Relaxed structures from a DFT study of W on Si's site in Si (Fd-3m)

They can include metastable forms and reference structures, such as a clean host or a free molecule. Learned potentials proposed many of the starting structures, and made any amorphous part.

A periodic cell (Si127W, charge -1, atomic moments summing to 1 μB), relaxed in r2SCAN:
128
Lattice="10.8887 -10.8887 0 10.8887 0 10.8887 0 -10.8887 10.8887" pbc="T T T"
Si 7.475 -6.114 2.037
Si 4.772 -3.412 2.036
Si 10.184 -8.815 2.055
Si 2.078 -0.724 2.079
Si 11.567 -12.945 3.419
Si 8.841 -10.201 3.407
Si 6.132 -7.49 3.402
Si 3.401 -4.761 3.402
Si 10.209 -11.564 4.759
Si 7.482 -8.855 4.773
Si 12.926 -8.849 4.758
Si 4.768 -6.125 4.757
Si 10.214 -6.116 4.775
Si 2.036 -3.412 4.775
Si 7.482 -3.403 4.758
Si 4.771 -0.674 4.776
Si 11.568 -15.657 6.127
Si 8.851 -12.926 6.118
Si 14.29 -12.93 6.125
Si 6.124 -10.211 6.124
Si 11.569 -10.207 6.122
Si 3.408 -7.484 6.121
Si 8.847 -7.486 6.124
Si 6.124 -4.764 6.122
Si 10.205 -14.291 7.484
Si 7.486 -11.573 7.483
Si 12.928 -11.568 7.486
Si 4.772 -8.851 7.477
Si 10.209 -8.848 7.486
Si 15.649 -8.842 7.483
Si 2.042 -6.121 7.477
Si 7.484 -6.125 7.484
Si 12.932 -6.124 7.483
Si 4.766 -3.401 7.485
Si 10.209 -3.407 7.479
Si 7.478 -0.678 7.476
Si 11.567 -18.364 8.83
Si 8.854 -15.659 8.847
Si 14.295 -15.654 8.845
Si 6.122 -12.927 8.847
Si 11.571 -12.934 8.847
Si 17.018 -12.931 8.847
Si 3.411 -10.201 8.835
Si 8.842 -10.206 8.845
Si 14.295 -10.21 8.846
Si 6.121 -7.483 8.845
Si 11.567 -7.482 8.846
Si 8.844 -4.762 8.845
Si 10.21 -17.021 10.211
Si 7.487 -14.293 10.199
Si 12.932 -14.296 10.209
Si 4.759 -11.568 10.204
Si 10.208 -11.568 10.203
Si 15.66 -11.568 10.209
Si 2.069 -8.811 10.181
Si 7.478 -8.848 10.208
Si 12.931 -8.847 10.203
Si 18.377 -8.846 10.204
Si 4.77 -6.119 10.215
Si 10.208 -6.12 10.209
Si 15.648 -6.122 10.199
Si 7.484 -3.408 10.215
Si 12.926 -3.396 10.208
Si 10.175 -0.71 10.18
W 11.583 -21.112 11.568
Si 8.832 -18.363 11.569
Si 14.302 -18.365 11.574
Si 6.123 -15.652 11.56
Si 11.563 -15.652 11.569
Si 17.014 -15.651 11.57
Si 3.415 -12.942 11.566
Si 8.845 -12.93 11.563
Si 14.295 -12.931 11.565
Si 19.724 -12.936 11.576
Si 6.12 -10.212 11.568
Si 11.569 -10.208 11.566
Si 17.019 -10.204 11.569
Si 8.843 -7.485 11.565
Si 14.293 -7.487 11.565
Si 11.573 -4.763 11.569
Si 12.925 -17.015 12.927
Si 10.205 -14.289 12.93
Si 15.652 -14.292 12.932
Si 7.484 -11.571 12.929
Si 12.933 -11.57 12.927
Si 18.374 -11.565 12.934
Si 4.764 -8.85 12.931
Si 10.206 -8.846 12.927
Si 15.655 -8.846 12.93
Si 7.486 -6.124 12.931
Si 12.932 -6.128 12.93
Si 10.211 -3.402 12.928
Si 14.303 -21.098 14.304
Si 11.564 -18.362 14.301
Si 17.011 -18.376 14.287
Si 8.848 -15.655 14.291
Si 14.286 -15.656 14.285
Si 19.738 -15.649 14.286
Si 6.118 -12.927 14.29
Si 11.57 -12.929 14.29
Si 17.015 -12.929 14.287
Si 8.844 -10.207 14.289
Si 14.294 -10.21 14.29
Si 11.569 -7.488 14.291
Si 15.651 -17.013 15.649
Si 10.205 -11.57 15.649
Si 10.205 -6.124 15.65
Si 12.934 -14.291 15.651
Si 18.375 -14.291 15.65
Si 15.653 -11.574 15.652
Si 7.485 -8.843 15.651
Si 12.934 -8.847 15.651
Si 17.014 -21.093 17.015
Si 14.285 -18.376 17.005
Si 19.74 -18.378 17.014
Si 17.013 -15.653 17.011
Si 11.57 -15.647 17.014
Si 8.843 -12.932 17.01
Si 14.287 -12.926 17.016
Si 11.568 -10.208 17.007
Si 18.375 -17.015 18.373
Si 15.652 -14.29 18.372
Si 12.93 -11.562 18.373
Si 10.208 -8.853 18.373
Si 19.723 -21.1 19.722
Si 17.014 -18.376 19.735
Si 14.283 -15.644 19.734
Si 11.568 -12.936 19.718

A periodic cell (Si53W, charge +1, net moment 1 μB), relaxed in HSE06 with forces of up to 0.12 eV/Å left:
54
Lattice="8.1665 -8.1665 0 8.1665 0 8.1665 0 -8.1665 8.1665" pbc="T T T"
W 8.613 -7.713 1.104
Si 7.47 -5.843 2.101
Si 4.777 -3.386 2.057
Si 2.307 -0.705 2.106
Si 8.839 -10.195 3.327
Si 6.152 -7.495 3.32
Si 3.398 -4.769 3.378
Si 7.522 -8.815 4.704
Si 4.749 -6.13 4.738
Si 2.038 -3.425 4.746
Si 10.222 -6.112 4.783
Si 7.478 -3.362 4.806
Si 4.8 -0.688 4.804
Si 6.149 -10.179 6.061
Si 11.55 -10.22 6.107
Si 8.853 -7.48 6.116
Si 6.115 -4.785 6.105
Si 8.828 -12.971 6.154
Si 3.362 -7.498 6.153
Si 7.505 -11.521 7.441
Si 4.808 -8.825 7.443
Si 4.672 -3.497 7.442
Si 10.209 -8.847 7.462
Si 7.487 -6.124 7.463
Si 12.924 -6.127 7.474
Si 10.205 -3.409 7.476
Si 7.451 -0.715 7.465
Si 1.858 -6.297 7.626
Si 11.486 -13.012 8.839
Si 6.09 -12.853 8.768
Si 14.219 -10.284 8.764
Si 3.475 -10.238 8.77
Si 8.853 -10.192 8.842
Si 6.141 -7.48 8.843
Si 11.562 -7.484 8.829
Si 8.85 -4.773 8.831
Si 12.937 -8.865 10.139
Si 7.468 -3.401 10.141
Si 10.234 -11.542 10.182
Si 7.496 -8.837 10.197
Si 4.786 -6.103 10.182
Si 10.204 -6.131 10.189
Si 11.669 -15.587 11.648
Si 14.308 -12.91 11.553
Si 6.145 -10.187 11.576
Si 11.593 -10.188 11.554
Si 8.849 -7.483 11.566
Si 8.919 -12.825 11.653
Si 12.941 -11.559 12.904
Si 10.215 -8.845 12.909
Si 7.484 -6.12 12.91
Si 14.307 -15.63 14.301
Si 11.589 -12.91 14.289
Si 8.874 -10.189 14.302

A periodic cell (Si53W, net moment 2 μB), relaxed in HSE06:
54
Lattice="8.1665 -8.1665 0 8.1665 0 8.1665 0 -8.1665 8.1665" pbc="T T T"
Si 4.765 -3.402 2.041
Si 7.417 -6.047 2.112
Si 2.118 -0.753 2.112
Si 8.833 -10.232 3.423
Si 6.1 -7.495 3.423
Si 3.398 -4.768 3.4
Si 7.488 -8.842 4.759
Si 4.752 -6.124 4.768
Si 10.209 -6.126 4.76
Si 2.041 -3.414 4.769
Si 7.488 -3.391 4.767
Si 4.776 -0.679 4.766
Si 8.836 -12.926 6.118
Si 6.126 -10.205 6.117
Si 11.568 -10.206 6.12
Si 3.404 -7.491 6.118
Si 8.848 -7.484 6.124
Si 6.127 -4.764 6.121
Si 2.051 -6.111 7.448
Si 7.469 -0.701 7.436
Si 7.488 -11.561 7.474
Si 4.769 -8.842 7.473
Si 10.21 -8.845 7.478
Si 7.487 -6.123 7.478
Si 12.928 -6.126 7.474
Si 4.762 -3.404 7.467
Si 10.209 -3.408 7.475
Si 6.111 -12.914 8.825
Si 11.574 -12.924 8.827
Si 3.419 -10.222 8.824
Si 8.848 -10.207 8.844
Si 14.283 -10.217 8.826
Si 6.125 -7.484 8.844
Si 11.571 -7.484 8.843
Si 8.848 -4.762 8.844
W 8.838 -15.662 8.937
Si 10.216 -11.568 10.191
Si 7.49 -8.842 10.198
Si 12.934 -8.848 10.19
Si 4.763 -6.119 10.191
Si 10.206 -6.126 10.198
Si 7.483 -3.4 10.191
Si 11.595 -15.637 11.588
Si 8.866 -12.904 11.588
Si 14.291 -12.927 11.557
Si 6.132 -10.202 11.566
Si 11.574 -10.207 11.557
Si 8.848 -7.484 11.569
Si 12.932 -11.567 12.917
Si 10.216 -8.848 12.915
Si 7.483 -6.119 12.915
Si 14.289 -15.642 14.281
Si 11.571 -12.93 14.285
Si 8.863 -10.212 14.281

A periodic cell (Si53W, charge -2), relaxed in HSE06 with forces of up to 0.14 eV/Å left:
54
Lattice="8.1665 -8.1665 0 8.1665 0 8.1665 0 -8.1665 8.1665" pbc="T T T"
Si 4.773 -3.393 2.006
Si 7.519 -6.151 2.053
Si 2.019 -0.643 2.054
Si 8.866 -10.186 3.419
Si 6.143 -7.466 3.42
Si 3.421 -4.744 3.413
Si 7.49 -8.841 4.773
Si 4.775 -6.128 4.76
Si 10.22 -6.114 4.773
Si 2.037 -3.389 4.761
Si 7.511 -3.396 4.76
Si 4.772 -0.656 4.76
Si 8.874 -12.911 6.133
Si 11.581 -10.2 6.128
Si 3.422 -7.459 6.131
Si 8.854 -7.478 6.142
Si 6.132 -4.752 6.128
Si 6.134 -10.199 6.152
Si 7.492 -11.578 7.493
Si 4.755 -8.839 7.492
Si 10.22 -8.842 7.499
Si 2.091 -6.078 7.466
Si 7.49 -6.113 7.499
Si 12.953 -6.116 7.492
Si 4.777 -3.389 7.491
Si 10.217 -3.379 7.493
Si 7.468 -0.696 7.478
W 8.862 -15.637 8.814
Si 11.591 -12.908 8.835
Si 14.293 -10.206 8.838
Si 6.15 -12.943 8.879
Si 3.39 -10.182 8.879
Si 8.854 -10.214 8.865
Si 6.119 -7.478 8.865
Si 11.589 -7.477 8.865
Si 8.856 -4.744 8.865
Si 10.22 -11.579 10.218
Si 7.491 -8.842 10.219
Si 12.954 -8.841 10.219
Si 4.755 -6.112 10.219
Si 10.219 -6.114 10.221
Si 7.492 -3.377 10.219
Si 11.563 -15.654 11.585
Si 8.845 -12.939 11.583
Si 14.304 -12.925 11.581
Si 6.123 -10.211 11.58
Si 11.572 -10.197 11.581
Si 8.854 -7.478 11.594
Si 12.938 -11.561 12.941
Si 10.22 -8.84 12.953
Si 7.492 -6.113 12.953
Si 14.291 -15.662 14.302
Si 11.574 -12.924 14.318
Si 8.838 -10.208 14.303

A periodic cell (Si53W, charge +2), relaxed in HSE06 with forces of up to 0.15 eV/Å left:
54
Lattice="8.1665 -8.1665 0 8.1665 0 8.1665 0 -8.1665 8.1665" pbc="T T T"
W 8.429 -7.898 1.162
Si 2.292 -0.7 2.05
Si 7.468 -5.873 2.055
Si 4.763 -3.404 2.076
Si 8.85 -10.177 3.364
Si 6.154 -7.479 3.368
Si 3.389 -4.775 3.404
Si 7.515 -8.817 4.742
Si 4.737 -6.107 4.786
Si 10.217 -6.117 4.767
Si 2.055 -3.429 4.787
Si 7.464 -3.391 4.763
Si 4.774 -0.701 4.762
Si 6.141 -10.19 6.082
Si 11.564 -10.2 6.123
Si 8.862 -7.472 6.125
Si 6.132 -4.767 6.125
Si 8.829 -13.001 6.191
Si 3.332 -7.498 6.189
Si 7.531 -0.64 7.293
Si 7.509 -11.533 7.452
Si 4.799 -8.821 7.451
Si 10.213 -8.84 7.473
Si 7.494 -6.12 7.473
Si 12.91 -6.126 7.467
Si 4.749 -3.416 7.454
Si 10.21 -3.426 7.467
Si 1.764 -6.397 7.711
Si 11.504 -12.994 8.825
Si 6.068 -12.852 8.76
Si 3.482 -10.265 8.758
Si 8.857 -10.194 8.841
Si 14.329 -10.173 8.84
Si 6.139 -7.475 8.84
Si 11.565 -7.478 8.837
Si 8.857 -4.768 8.836
Si 10.243 -11.543 10.171
Si 7.5 -8.833 10.187
Si 12.942 -8.827 10.178
Si 4.788 -6.091 10.17
Si 10.208 -6.125 10.196
Si 7.506 -3.394 10.177
Si 11.652 -15.582 11.61
Si 14.303 -12.906 11.55
Si 8.922 -12.845 11.614
Si 6.144 -10.188 11.554
Si 11.595 -10.194 11.551
Si 8.851 -7.481 11.56
Si 12.945 -11.555 12.904
Si 10.232 -8.829 12.897
Si 7.502 -6.102 12.898
Si 14.258 -15.596 14.23
Si 8.909 -10.243 14.229
Si 11.587 -12.915 14.268

A periodic cell (Si53W, charge +1, net moment 3 μB), relaxed in HSE06 with forces of up to 0.12 eV/Å left:
54
Lattice="8.1665 -8.1665 0 8.1665 0 8.1665 0 -8.1665 8.1665" pbc="T T T"
Si 4.766 -3.401 2.045
Si 7.399 -6.028 2.117
Si 2.137 -0.77 2.118
Si 8.835 -10.233 3.418
Si 6.098 -7.492 3.417
Si 3.399 -4.765 3.396
Si 7.485 -8.843 4.763
Si 4.75 -6.124 4.779
Si 10.212 -6.124 4.763
Si 2.04 -3.413 4.78
Si 7.491 -3.392 4.777
Si 4.778 -0.677 4.776
Si 8.839 -12.933 6.114
Si 6.125 -10.207 6.109
Si 11.571 -10.205 6.115
Si 3.399 -7.491 6.115
Si 8.849 -7.484 6.112
Si 6.125 -4.763 6.115
Si 7.469 -0.7 7.44
Si 7.485 -11.563 7.473
Si 4.768 -8.846 7.473
Si 10.208 -8.845 7.488
Si 2.049 -6.115 7.455
Si 7.489 -6.124 7.488
Si 12.929 -6.122 7.474
Si 4.762 -3.404 7.481
Si 10.213 -3.406 7.474
Si 6.103 -12.906 8.818
Si 11.57 -12.927 8.816
Si 3.427 -10.229 8.818
Si 8.844 -10.211 8.834
Si 14.286 -10.215 8.816
Si 6.121 -7.487 8.833
Si 11.575 -7.483 8.833
Si 8.851 -4.758 8.834
W 8.836 -15.665 8.964
Si 10.217 -11.569 10.197
Si 7.487 -8.844 10.206
Si 12.938 -8.848 10.197
Si 4.76 -6.119 10.196
Si 10.209 -6.125 10.206
Si 7.482 -3.398 10.198
Si 14.29 -12.928 11.546
Si 11.574 -10.206 11.546
Si 11.597 -15.639 11.584
Si 8.865 -12.903 11.583
Si 6.131 -10.204 11.564
Si 8.848 -7.485 11.56
Si 12.931 -11.568 12.918
Si 10.218 -8.85 12.918
Si 7.481 -6.117 12.918
Si 14.293 -15.641 14.279
Si 11.572 -12.929 14.278
Si 8.861 -10.207 14.278

A periodic cell (Si53W, charge -1, net moment 3 μB), relaxed in HSE06:
54
Lattice="8.1665 -8.1665 0 8.1665 0 8.1665 0 -8.1665 8.1665" pbc="T T T"
Si 4.763 -3.403 2.034
Si 7.454 -6.111 2.071
Si 2.057 -0.708 2.07
Si 8.848 -10.218 3.405
Si 6.111 -7.482 3.406
Si 3.399 -4.765 3.412
Si 7.485 -8.845 4.742
Si 10.208 -6.127 4.746
Si 4.758 -6.13 4.762
Si 2.033 -3.407 4.762
Si 7.494 -3.398 4.767
Si 4.768 -0.674 4.767
Si 8.859 -12.92 6.124
Si 6.129 -10.203 6.12
Si 11.572 -10.217 6.122
Si 3.414 -7.472 6.122
Si 8.846 -7.487 6.116
Si 6.116 -4.76 6.122
Si 2.131 -6.04 7.443
Si 7.488 -11.569 7.475
Si 4.763 -8.844 7.475
Si 10.209 -8.848 7.474
Si 7.485 -6.124 7.474
Si 12.931 -6.126 7.476
Si 4.764 -3.403 7.483
Si 10.208 -3.402 7.476
Si 7.428 -0.736 7.485
W 8.866 -15.63 8.811
Si 6.123 -12.929 8.841
Si 11.595 -12.907 8.843
Si 3.404 -10.208 8.841
Si 8.849 -10.21 8.846
Si 14.269 -10.228 8.841
Si 6.125 -7.486 8.846
Si 11.568 -7.487 8.846
Si 8.844 -4.762 8.845
Si 10.212 -11.573 10.2
Si 7.488 -8.847 10.206
Si 12.936 -8.847 10.197
Si 4.761 -6.123 10.2
Si 10.206 -6.124 10.204
Si 7.483 -3.396 10.198
Si 11.579 -15.658 11.571
Si 8.844 -12.924 11.57
Si 14.298 -12.936 11.567
Si 6.126 -10.208 11.577
Si 11.564 -10.2 11.567
Si 8.848 -7.485 11.58
Si 12.931 -11.568 12.919
Si 10.211 -8.845 12.94
Si 7.486 -6.123 12.941
Si 14.289 -15.662 14.298
Si 11.566 -12.934 14.286
Si 8.839 -10.208 14.298

A periodic cell (Si53W, charge -1, net moment 1 μB), relaxed in HSE06:
54
Lattice="8.1665 -8.1665 0 8.1665 0 8.1665 0 -8.1665 8.1665" pbc="T T T"
Si 4.766 -3.4 2.016
Si 7.472 -6.108 2.069
Si 2.064 -0.696 2.084
Si 8.858 -10.223 3.421
Si 6.129 -7.499 3.406
Si 3.409 -4.763 3.399
Si 4.772 -6.135 4.746
Si 4.76 -0.664 4.748
Si 7.49 -8.854 4.759
Si 10.205 -6.116 4.763
Si 2.038 -3.419 4.767
Si 7.497 -3.386 4.763
Si 8.863 -12.934 6.136
Si 6.129 -10.211 6.13
Si 11.568 -10.202 6.115
Si 3.42 -7.488 6.109
Si 8.847 -7.486 6.124
Si 6.13 -4.766 6.114
Si 7.492 -11.573 7.478
Si 4.762 -8.847 7.478
Si 10.209 -8.847 7.482
Si 2.09 -6.125 7.457
Si 7.486 -6.125 7.481
Si 12.93 -6.122 7.479
Si 4.764 -3.403 7.463
Si 10.201 -3.395 7.48
Si 7.431 -0.677 7.454
Si 6.125 -12.93 8.845
Si 11.575 -12.912 8.82
Si 3.4 -10.207 8.847
Si 14.283 -10.227 8.819
Si 6.118 -7.484 8.85
W 8.85 -15.663 8.86
Si 8.843 -10.207 8.851
Si 11.575 -7.489 8.851
Si 8.85 -4.765 8.851
Si 10.207 -11.574 10.198
Si 12.941 -8.858 10.195
Si 7.485 -8.84 10.208
Si 4.757 -6.109 10.194
Si 10.21 -6.13 10.208
Si 7.491 -3.392 10.196
Si 11.569 -15.63 11.575
Si 8.842 -12.92 11.583
Si 14.295 -12.922 11.562
Si 6.121 -10.207 11.568
Si 11.568 -10.211 11.563
Si 8.847 -7.485 11.585
Si 12.93 -11.569 12.926
Si 10.21 -8.856 12.931
Si 7.487 -6.111 12.929
Si 14.275 -15.64 14.276
Si 11.563 -12.924 14.3
Si 8.833 -10.202 14.302

A periodic cell (Si53W, charge +1, net moment 1 μB), relaxed in DD-RSH-CAM:
54
Lattice="8.1665 -8.1665 0 8.1665 0 8.1665 0 -8.1665 8.1665" pbc="T T T"
W 8.604 -7.723 1.114
Si 7.472 -5.841 2.099
Si 4.777 -3.386 2.059
Si 2.309 -0.703 2.105
Si 8.841 -10.194 3.326
Si 6.152 -7.492 3.318
Si 3.398 -4.77 3.378
Si 7.523 -8.814 4.701
Si 4.748 -6.13 4.739
Si 2.038 -3.427 4.747
Si 10.222 -6.113 4.783
Si 7.479 -3.362 4.806
Si 4.8 -0.687 4.804
Si 6.151 -10.178 6.059
Si 11.55 -10.221 6.108
Si 8.853 -7.48 6.116
Si 6.115 -4.785 6.105
Si 8.831 -12.975 6.157
Si 3.358 -7.495 6.156
Si 7.507 -11.52 7.439
Si 4.809 -8.823 7.441
Si 4.671 -3.498 7.443
Si 10.209 -8.848 7.462
Si 7.487 -6.124 7.463
Si 12.924 -6.128 7.475
Si 10.205 -3.41 7.476
Si 7.455 -0.71 7.464
Si 1.846 -6.309 7.637
Si 11.482 -13.016 8.834
Si 6.09 -12.851 8.766
Si 14.222 -10.281 8.761
Si 3.476 -10.238 8.768
Si 8.853 -10.192 8.843
Si 6.141 -7.479 8.843
Si 11.562 -7.485 8.83
Si 8.849 -4.773 8.832
Si 12.939 -8.864 10.138
Si 7.468 -3.399 10.14
Si 10.236 -11.542 10.18
Si 7.496 -8.837 10.197
Si 4.786 -6.101 10.18
Si 10.203 -6.132 10.189
Si 11.67 -15.586 11.648
Si 14.308 -12.909 11.552
Si 6.145 -10.186 11.577
Si 11.594 -10.187 11.553
Si 8.849 -7.483 11.568
Si 8.921 -12.823 11.653
Si 12.942 -11.559 12.903
Si 10.216 -8.845 12.909
Si 7.484 -6.119 12.91
Si 14.308 -15.629 14.3
Si 11.589 -12.91 14.29
Si 8.875 -10.189 14.301

A periodic cell (Si53W, net moment 2 μB), relaxed in DD-RSH-CAM:
54
Lattice="8.1665 -8.1665 0 8.1665 0 8.1665 0 -8.1665 8.1665" pbc="T T T"
Si 4.765 -3.402 2.031
Si 7.414 -6.043 2.105
Si 2.122 -0.756 2.106
Si 8.831 -10.227 3.419
Si 6.106 -7.497 3.419
Si 3.402 -4.763 3.405
Si 7.489 -8.842 4.761
Si 4.753 -6.131 4.766
Si 10.208 -6.126 4.764
Si 2.034 -3.413 4.768
Si 7.495 -3.391 4.766
Si 4.775 -0.671 4.765
Si 8.84 -12.934 6.123
Si 6.125 -10.205 6.12
Si 11.57 -10.207 6.119
Si 3.397 -7.487 6.124
Si 8.847 -7.485 6.129
Si 6.125 -4.763 6.118
Si 7.481 -0.689 7.444
Si 7.494 -11.558 7.47
Si 4.771 -8.836 7.47
Si 10.211 -8.848 7.477
Si 2.037 -6.125 7.46
Si 7.484 -6.12 7.477
Si 12.924 -6.131 7.473
Si 4.763 -3.403 7.471
Si 10.204 -3.412 7.473
Si 6.111 -12.913 8.814
Si 11.568 -12.931 8.817
Si 3.419 -10.222 8.814
Si 8.849 -10.205 8.847
Si 14.289 -10.21 8.818
Si 6.127 -7.484 8.847
Si 11.568 -7.487 8.848
Si 8.846 -4.764 8.848
W 8.836 -15.665 8.964
Si 10.219 -11.571 10.186
Si 12.938 -8.85 10.187
Si 7.488 -8.845 10.202
Si 4.76 -6.116 10.186
Si 10.209 -6.123 10.202
Si 7.48 -3.397 10.187
Si 11.591 -15.633 11.585
Si 8.87 -12.909 11.585
Si 14.29 -12.928 11.556
Si 6.127 -10.206 11.571
Si 11.573 -10.206 11.556
Si 8.848 -7.485 11.569
Si 12.932 -11.567 12.915
Si 10.216 -8.847 12.914
Si 7.484 -6.118 12.914
Si 14.295 -15.641 14.286
Si 11.572 -12.93 14.287
Si 8.863 -10.206 14.286

A periodic cell (Si53W, charge -2), relaxed in DD-RSH-CAM with forces of up to 0.13 eV/Å left:
54
Lattice="8.1665 -8.1665 0 8.1665 0 8.1665 0 -8.1665 8.1665" pbc="T T T"
Si 4.772 -3.393 1.998
Si 7.522 -6.159 2.054
Si 2.014 -0.634 2.056
Si 8.863 -10.182 3.423
Si 6.144 -7.47 3.426
Si 3.421 -4.742 3.41
Si 7.491 -8.84 4.782
Si 4.77 -6.127 4.761
Si 10.218 -6.114 4.784
Si 2.037 -3.392 4.76
Si 7.512 -3.395 4.759
Si 4.775 -0.656 4.761
Si 8.867 -12.912 6.133
Si 11.58 -10.199 6.125
Si 3.42 -7.467 6.132
Si 8.854 -7.478 6.148
Si 6.133 -4.753 6.124
Si 6.132 -10.201 6.152
Si 7.493 -11.576 7.492
Si 4.758 -8.84 7.491
Si 10.22 -8.845 7.501
Si 2.096 -6.073 7.459
Si 7.489 -6.112 7.501
Si 12.949 -6.115 7.492
Si 4.777 -3.39 7.484
Si 10.216 -3.381 7.494
Si 7.469 -0.695 7.474
W 8.867 -15.633 8.793
Si 11.592 -12.907 8.841
Si 14.294 -10.206 8.839
Si 6.156 -12.949 8.875
Si 3.383 -10.174 8.876
Si 8.852 -10.213 8.867
Si 6.12 -7.48 8.867
Si 11.588 -7.477 8.867
Si 8.856 -4.745 8.868
Si 10.216 -11.579 10.219
Si 7.491 -8.841 10.224
Si 12.956 -8.839 10.218
Si 4.755 -6.116 10.219
Si 10.218 -6.115 10.224
Si 7.495 -3.376 10.219
Si 11.561 -15.649 11.591
Si 8.849 -12.946 11.585
Si 14.302 -12.924 11.579
Si 6.12 -10.214 11.578
Si 11.574 -10.198 11.578
Si 8.855 -7.479 11.598
Si 12.938 -11.561 12.939
Si 10.221 -8.844 12.949
Si 7.491 -6.112 12.949
Si 14.292 -15.653 14.303
Si 11.576 -12.92 14.318
Si 8.844 -10.208 14.303

A periodic cell (Si53W, charge +2), relaxed in DD-RSH-CAM with forces of up to 0.12 eV/Å left:
54
Lattice="8.1665 -8.1665 0 8.1665 0 8.1665 0 -8.1665 8.1665" pbc="T T T"
W 8.424 -7.902 1.17
Si 2.292 -0.7 2.049
Si 7.468 -5.872 2.054
Si 4.763 -3.404 2.077
Si 8.854 -10.177 3.364
Si 6.154 -7.476 3.368
Si 3.389 -4.776 3.405
Si 7.517 -8.815 4.738
Si 4.736 -6.107 4.788
Si 10.216 -6.118 4.767
Si 2.055 -3.431 4.788
Si 7.464 -3.391 4.763
Si 4.774 -0.701 4.763
Si 6.142 -10.188 6.079
Si 11.564 -10.201 6.123
Si 8.861 -7.473 6.125
Si 6.132 -4.768 6.125
Si 8.83 -13.003 6.194
Si 3.329 -7.496 6.192
Si 7.535 -0.636 7.295
Si 7.51 -11.532 7.452
Si 4.8 -8.82 7.45
Si 10.213 -8.84 7.473
Si 7.494 -6.12 7.472
Si 12.91 -6.126 7.468
Si 4.749 -3.416 7.453
Si 10.209 -3.425 7.467
Si 1.753 -6.408 7.718
Si 11.5 -12.997 8.819
Si 6.068 -12.85 8.759
Si 3.484 -10.265 8.757
Si 8.857 -10.194 8.841
Si 14.33 -10.172 8.837
Si 6.14 -7.475 8.841
Si 11.565 -7.478 8.838
Si 8.856 -4.768 8.836
Si 10.245 -11.544 10.169
Si 7.5 -8.832 10.187
Si 12.944 -8.826 10.178
Si 4.787 -6.089 10.168
Si 10.208 -6.125 10.196
Si 7.508 -3.391 10.176
Si 14.304 -12.904 11.548
Si 11.596 -10.194 11.55
Si 11.653 -15.581 11.609
Si 8.923 -12.845 11.613
Si 6.144 -10.187 11.555
Si 8.851 -7.481 11.56
Si 12.945 -11.555 12.904
Si 10.233 -8.828 12.898
Si 7.502 -6.101 12.898
Si 14.259 -15.596 14.23
Si 8.909 -10.242 14.229
Si 11.586 -12.916 14.268

A periodic cell (Si53W, charge +1, net moment 3 μB), relaxed in DD-RSH-CAM:
54
Lattice="8.1665 -8.1665 0 8.1665 0 8.1665 0 -8.1665 8.1665" pbc="T T T"
Si 4.766 -3.401 2.045
Si 7.397 -6.025 2.117
Si 2.14 -0.772 2.118
Si 8.835 -10.232 3.418
Si 6.099 -7.492 3.417
Si 3.399 -4.765 3.397
Si 7.485 -8.843 4.763
Si 4.749 -6.125 4.779
Si 10.212 -6.124 4.763
Si 2.04 -3.413 4.781
Si 7.491 -3.391 4.777
Si 4.779 -0.676 4.776
Si 8.839 -12.935 6.115
Si 6.125 -10.207 6.108
Si 11.571 -10.205 6.115
Si 3.398 -7.49 6.116
Si 8.848 -7.484 6.113
Si 6.125 -4.763 6.115
Si 7.474 -0.694 7.441
Si 7.486 -11.562 7.472
Si 4.769 -8.845 7.472
Si 10.208 -8.845 7.488
Si 2.042 -6.122 7.459
Si 7.488 -6.123 7.487
Si 12.928 -6.123 7.474
Si 4.762 -3.404 7.48
Si 10.212 -3.407 7.474
Si 6.102 -12.905 8.815
Si 11.568 -12.93 8.812
Si 3.428 -10.23 8.815
Si 8.845 -10.211 8.834
Si 14.288 -10.213 8.813
Si 6.121 -7.486 8.834
Si 11.575 -7.483 8.834
Si 8.85 -4.758 8.834
W 8.834 -15.666 8.975
Si 10.218 -11.57 10.195
Si 7.488 -8.844 10.206
Si 12.939 -8.849 10.195
Si 4.759 -6.117 10.194
Si 10.209 -6.125 10.206
Si 7.481 -3.396 10.197
Si 14.29 -12.928 11.545
Si 11.575 -10.206 11.545
Si 11.598 -15.638 11.584
Si 8.866 -12.903 11.583
Si 6.131 -10.204 11.565
Si 8.848 -7.485 11.561
Si 12.931 -11.568 12.917
Si 10.218 -8.851 12.918
Si 7.48 -6.116 12.918
Si 14.294 -15.641 14.28
Si 11.572 -12.929 14.277
Si 8.861 -10.206 14.279

A periodic cell (Si53W, charge -1, net moment 3 μB), relaxed in DD-RSH-CAM:
54
Lattice="8.1665 -8.1665 0 8.1665 0 8.1665 0 -8.1665 8.1665" pbc="T T T"
Si 4.763 -3.403 2.034
Si 7.454 -6.111 2.071
Si 2.057 -0.708 2.07
Si 8.848 -10.218 3.405
Si 6.111 -7.482 3.406
Si 3.399 -4.765 3.412
Si 7.485 -8.845 4.742
Si 10.208 -6.127 4.746
Si 4.758 -6.13 4.762
Si 2.033 -3.407 4.762
Si 7.494 -3.398 4.767
Si 4.768 -0.674 4.767
Si 8.859 -12.92 6.124
Si 6.129 -10.203 6.12
Si 11.572 -10.217 6.122
Si 3.414 -7.472 6.122
Si 8.846 -7.487 6.116
Si 6.116 -4.76 6.122
Si 2.131 -6.04 7.443
Si 7.488 -11.569 7.475
Si 4.763 -8.844 7.475
Si 10.209 -8.848 7.474
Si 7.485 -6.124 7.474
Si 12.931 -6.126 7.476
Si 4.764 -3.403 7.483
Si 10.208 -3.402 7.476
Si 7.428 -0.736 7.485
W 8.866 -15.63 8.811
Si 6.123 -12.929 8.841
Si 11.595 -12.907 8.843
Si 3.404 -10.208 8.841
Si 8.849 -10.21 8.846
Si 14.269 -10.228 8.841
Si 6.125 -7.486 8.846
Si 11.568 -7.487 8.846
Si 8.844 -4.762 8.845
Si 10.212 -11.573 10.2
Si 7.488 -8.847 10.206
Si 12.936 -8.847 10.197
Si 4.761 -6.123 10.2
Si 10.206 -6.124 10.204
Si 7.483 -3.396 10.198
Si 11.579 -15.658 11.571
Si 8.844 -12.924 11.57
Si 14.298 -12.936 11.567
Si 6.126 -10.208 11.577
Si 11.564 -10.2 11.567
Si 8.848 -7.485 11.58
Si 12.931 -11.568 12.919
Si 10.211 -8.845 12.94
Si 7.486 -6.123 12.941
Si 14.289 -15.662 14.298
Si 11.566 -12.934 14.286
Si 8.839 -10.208 14.298
